Computed values

Compound	Case	Theory	Result	observed
rokühnite (H4FeO2Cl2)	-	r²SCAN	volume 12.3 Å³/atom	volume = 12.06 Å³/atom (diffraction)
HfZrS2Te2	sheet, +1.5% uniaxial strain in its plane, at right angles to a shortest lattice vector	r²SCAN	a 3.801 angstrom; b lattice parameter 6.698 angstrom; mean nearest-neighbor separation 2.663 angstrom; out-of-plane distance between the outermost atoms 3.737 angstrom; shortest S nearest-neighbour distance 2.544 angstrom; longest S–neighbour distance in the first coordination sphere 2.587 angstrom	-